Computed values

Rb2MnS2 (space group Ibam), gold substitutional on manganese, substituted fraction x = 1/6
functional: r2SCAN meta-GGA
remark: not the ground state
lattice parameter a: 7.166 angstrom
length of lattice vector b: 13.03 angstrom
cell parameter along the c axis: 6.563 angstrom
avg. dopant–NN distance (4 neighbors): 2.765 angstrom
per-atom volume change ΔV/V0: 1.968 %

MgTa2O6 (space group Pmn2_1)
functional: DFT (PBEsol)
lattice parameter a: 7.497 angstrom
length of lattice vector b: 5.491 angstrom
cell parameter along the c axis: 5.151 angstrom

ZnCdTe2 (space group I-42d)
functional: DFT (PBEsol)
lattice parameter a: 6.300 angstrom
cell parameter along the c axis: 12.49 angstrom
D_calc: 5.803 g/cm^3
mean nearest-neighbor separation: 2.679 angstrom
shortest interatomic contact: 2.636 angstrom

monoclinic Nb6C5 (space group C2/m), O substituting for C (site 3 of 3), 20% O
functional: DFT (PBEsol)
lattice parameter a: 5.438 angstrom
length of lattice vector b: 9.423 angstrom
cell parameter along the c axis: 5.425 angstrom
avg. dopant–NN distance (6 neighbors): 2.282 angstrom
per-atom volume change ΔV/V0: -0.627 %

YCuAs2 (space group P4/nmm)
functional: DFT (PBEsol)
lattice parameter a: 3.861 angstrom
cell parameter along the c axis: 9.722 angstrom
expt.: a = 3.888, c = 9.881 Å (293 K, diffraction)

Mo2S3Se (space group R3m), vanadium substitutional on molybdenum (next to 6 S), substituted fraction x = 1/8
functional: PBE+D3(BJ)
lattice parameter a: 3.192 angstrom
cell parameter along the c axis: 35.65 angstrom
avg. dopant–NN distance (6 neighbors): 2.352 angstrom
per-atom volume change ΔV/V0: -1.630 %

BiVC2 (space group P3m1), Zr substituting for V (5-fold site), 12.5% Zr
functional: PBE+D3(BJ)
lattice parameter a: 3.494 angstrom
cell parameter along the c axis: 11.96 angstrom
avg. dopant–NN distance (5 neighbors): 2.211 angstrom
per-atom volume change ΔV/V0: 2.821 %

BN (space group P-6m2), carbon substitutional on nitrogen (site 1 of 2), 4.17% C-doped
functional: r2SCAN+rVV10
lattice parameter a: 2.510 angstrom
cell parameter along the c axis: 6.444 angstrom
avg. dopant–NN distance (3 neighbors): 1.509 angstrom
per-atom volume change ΔV/V0: 0.591 %

YSc2Al2N5 (space group R3m), carbon substitutional on nitrogen (site 2 of 5), 6.67% C-doped
functional: DFT (PBE)
lattice parameter a: 3.153 angstrom
cell parameter along the c axis: 38.37 angstrom
avg. dopant–NN distance (6 neighbors): 2.322 angstrom
per-atom volume change ΔV/V0: 0.750 %

PbSiGe2 (space group R3m), Ga substituting for Pb, 25% Ga
functional: DFT (PBE)
lattice parameter a: 4.147 angstrom
cell parameter along the c axis: 20.91 angstrom
avg. dopant–NN distance (4 neighbors): 2.498 angstrom
per-atom volume change ΔV/V0: -4.691 %

hexagonal ZnSe, aluminum substitutional on zinc, substituted fraction x = 1/18
functional: DFT (PBEsol)
lattice parameter a: 4.004 angstrom
cell parameter along the c axis: 6.548 angstrom
avg. dopant–NN distance (4 neighbors): 2.434 angstrom
per-atom volume change ΔV/V0: 1.385 %

Zr4Al2CN (space group P-3m1), tantalum substitutional on zirconium (next to 3 N), substituted fraction x = 1/16
functional: DFT (PBEsol)
lattice parameter a: 3.248 angstrom
cell parameter along the c axis: 14.32 angstrom
avg. dopant–NN distance (3 neighbors): 2.175 angstrom
per-atom volume change ΔV/V0: -1.198 %

Li2TaNbO6 (space group R-3), zirconium substitutional on tantalum, substituted fraction x = 1/4
functional: DFT (PBE)
lattice parameter a: 5.231 angstrom
cell parameter along the c axis: 13.94 angstrom
avg. dopant–NN distance (6 neighbors): 2.091 angstrom
per-atom volume change ΔV/V0: 1.419 %

InAl3PAs3 (space group Cm), sulfur substitutional on arsenic (site 6 of 6), substituted fraction x = 1/18
functional: DFT (PBE)
lattice parameter a: 7.090 angstrom
length of lattice vector b: 4.095 angstrom
cell parameter along the c axis: 26.78 angstrom
avg. dopant–NN distance (4 neighbors): 2.489 angstrom
per-atom volume change ΔV/V0: -0.040 %

PdSeO3 (space group P2_1/m)
functional: rev-vdW-DF2
lattice parameter a: 3.882 angstrom
length of lattice vector b: 6.443 angstrom
cell parameter along the c axis: 6.056 angstrom
D_calc: 5.139 g/cm^3
mean nearest-neighbor separation: 1.810 angstrom
conventional-cell β: 95.29 °
expt.: a = 3.888, b = 6.417, c = 6.105 Å (single crystal, 193 K, single-crystal X-ray diffraction, on the paper's own axes)

CdHgZnS3 (space group Cm), arsenic substitutional on sulfur (next to 3 Cd and 1 Hg), substituted fraction x = 1/18
functional: r2SCAN meta-GGA
lattice parameter a: 13.38 angstrom
length of lattice vector b: 4.000 angstrom
cell parameter along the c axis: 11.70 angstrom
avg. dopant–NN distance (4 neighbors): 2.560 angstrom
per-atom volume change ΔV/V0: 0.545 %

In3PSb2 (space group P3m1), Ge substituting for Sb (site 2 of 2), 25% Ge
functional: r2SCAN meta-GGA
lattice parameter a: 4.399 angstrom
cell parameter along the c axis: 11.05 angstrom
avg. dopant–NN distance (4 neighbors): 2.673 angstrom
per-atom volume change ΔV/V0: -3.362 %

SrTiGeO5 (space group P2_1/c), vanadium substitutional on germanium, substituted fraction x = 1/4
functional: DFT (PBEsol)
lattice parameter a: 6.814 angstrom
length of lattice vector b: 9.062 angstrom
cell parameter along the c axis: 7.221 angstrom
avg. dopant–NN distance (4 neighbors): 1.752 angstrom
per-atom volume change ΔV/V0: 0.450 %

Hf2NbN3 (space group Immm)
functional: DFT (PBEsol)
lattice parameter a: 3.155 angstrom
length of lattice vector b: 4.444 angstrom
cell parameter along the c axis: 9.498 angstrom
D_calc: 12.27 g/cm^3
mean nearest-neighbor separation: 2.213 angstrom
shortest interatomic contact: 2.203 angstrom

YCI, ultrathin sheet
functional: DFT (PBE)
lattice parameter a: 3.906 angstrom
length of lattice vector b: 7.308 angstrom
mean nearest-neighbor separation: 2.259 angstrom
distance between the outermost atomic planes: 6.963 angstrom
mean interatomic distance between iodine and its 3 nearest neighbouring atoms: 3.152 angstrom

HfTiN2 (space group P4/mmm), W substituting for Hf, 25% W
functional: DFT-LDA
lattice parameter a: 3.052 angstrom
cell parameter along the c axis: 4.316 angstrom
avg. dopant–NN distance (6 neighbors): 2.156 angstrom
per-atom volume change ΔV/V0: -1.923 %

Al5P2As3 (space group R3m)
functional: r2SCAN meta-GGA
lattice parameter a: 3.956 angstrom
cell parameter along the c axis: 48.44 angstrom

Bi2O2Te (space group I4/mmm)
functional: r2SCAN meta-GGA
lattice parameter a: 3.992 angstrom
cell parameter along the c axis: 12.79 angstrom
D_calc: 9.408 g/cm^3
mean nearest-neighbor separation: 2.564 angstrom
shortest interatomic contact: 2.345 angstrom
expt.: a = 3.98, c = 12.7 Å (tetragonal layered)

Mo2SSe2Te (space group P3m1), phosphorus substitutional on tellurium, substituted fraction x = 1/4
functional: PBE+D3(BJ)
lattice parameter a: 3.284 angstrom
cell parameter along the c axis: 12.60 angstrom
avg. dopant–NN distance (3 neighbors): 2.450 angstrom
per-atom volume change ΔV/V0: -2.071 %